First-principles data

According to MACE-MPA-0+D3(BJ) (machine-learned potential), β-tin monosulfide (Cmcm, No. 63) (-1% (100) biaxial strain) has a volume of 23.5 Å3/atom. When unstrained SnS (Pnma) is measured, the volume is 24.31 Å³/atom (diffraction). According to r²SCAN+D3(BJ), silica (I-4, No. 82) has a conduction-band effective mass of 0.57 m_e. In experiments on SiO2 (amorphous), the electron mass is 0.5 m_e (film, tunnelling effective mass, thermally grown thin oxide, Fowler-Nordheim tunnelling). At the PBE level, Fe5NiSnGe (Amm2, No. 38) shows an electronic density of states near the Fermi level (within about 0.2 eV) of 0.675 states/eV per atom, a spin polarisation near the Fermi level of -15.73 % and a highest spin moment of any atom of 2.354 μ_B. At the SevenNet-l3i5 (machine-learned potential) level, Ca2ScNbO6 (I4/m, No. 87) shows an E_f of -3.04 eV/atom. According to revTPSS, IrNiGeSi (Pmn21, No. 31) has an electronic density of states near the Fermi level (within about 0.2 eV) of 0.171 states/eV per atom. At the PET-OMat-S (machine-learned potential) level, barium iron tantalate (P4/mmm, No. 123) (-3% (001) biaxial strain) (remark: not the ground state) shows a volume of 13.5 Å3/atom. According to PET-OMat-S (machine-learned potential), BaHfPCl (R3m) has a second-order elastic constant C44 of 19.44 GPa, a Hill-averaged Poisson ratio of 0.295, a longitudinal wave velocity of the polycrystalline aggregate of 3.268 km/s, an aggregate shear-wave velocity VS of 1.761 km/s and a Debye temperature (elastic) of 199.1 K. According to revTPSS, Bi2FeAlO6 (R3) (+2.4% biaxial strain in the (11-20) plane) (remark: doubtful) has a mh* (harmonic average over directions) of 2.080 m_e. According to PBE+U, GdCo9In4 (I4/mcm, No. 140) has an a-axis length of 8.464 Å and a length of lattice vector c of 12.05 Å. At the MACE-MPA-0+D3(BJ) (machine-learned potential) level, cubic antiperovskite Ca3SnO (+0.75% (001) biaxial strain) shows a min. optical phonon freq. at Γ (imag. as negative) of 117.0 1/cm. At the LDA level, ZrTaNb4N6 (P3m1) shows an electronic density of states near the Fermi level (within about 0.4 eV) of 0.450 states/eV per atom. At the PET-OMat-S (machine-learned potential) level, Zr5AgSb3 (P63/mcm, No. 193) (+1.6% strain applied along the [11-20] axis) shows a ΔE vs. the undeformed cell of 2.675 meV/atom and a longitudinal stress in uniaxial tension (+) or compression (−) of 2.463 GPa. At the r²SCAN+rVV10 level, Sn2PtS3Se3 (Cm, No. 8) ((001) in-plane biaxial strain of +2.4%, no out-of-plane cell relaxation) shows a mean distance to the closest neighbouring atom of 2.546 Å, a minimum first-shell distance around Se of 2.524 Å and a longest Se–neighbour distance in the first coordination sphere of 2.715 Å. According to PBEsol, bismuth oxyselenide (I4/mmm, No. 139) (+1.5% strain applied along the [001] axis) has a calculated energy band gap of 0.47 eV. According to PET-MAD-S 1.6 (machine-learned potential), In2Ga3AlSb6 (Pmm2) (+1.2% biaxial strain in the (100) plane) has a volume of 31.5 Å3/atom. At the PBEsol level, SnSiO4 (P2, No. 3) shows a conduction-band effective mass of 0.48 m_e. According to PBE+U, CoTi2O4 (Fd-3m, No. 227) has an E_f of -2.75 eV/atom. According to r2SCAN, rutile titanium dioxide (P42/mnm, No. 136) (+1% (001) biaxial strain) has a min. optical phonon freq. at Γ (imag. as negative) of 25.52 1/cm, a mean high-frequency relative permittivity of 6.952 and a polarization-averaged long-wavelength refractive index of 2.637. Experimentally, unstrained TiO2 (rutile, P42/mnm) has an electronic permittivity of 7 and a refractive index of 2.616 (at 589 nm, lower of two principal indices). At the r2SCAN level, In2AlAs2Sb (P3m1, No. 156) shows a volume of 28.7 Å3/atom. At the r2SCAN level, WGeO4 (Pnna, No. 52) (+0.5% (010) biaxial strain) shows a conduction-band effective mass of 2.31 m_e. At the optB86b-vdW level, HfTa3C4 (Pmmm, No. 47) (remark: doubtful: the k-mesh, or the interpolation on it, may be too coarse) shows an electronic DOS g(EF) of 0.344 states/eV per atom. At the LDA level, Ta2ReMoS8 (Pmm2, No. 25) shows an E_f of -1.08 eV/atom. At the HSE06 level, Sb2S3 (R-3m) (-0.75% biaxial strain in the (0001) plane) shows a calculated minimum direct energy gap of 0.595 eV. When unstrained Sb2S3 (Pnma) is measured, the smallest direct gap is 1.72 eV (single crystal, optical absorption). According to r2SCAN, a two-dimensional structure of MoReS4 has a min. optical phonon freq. at Γ (imag. as negative) of 119.7 1/cm.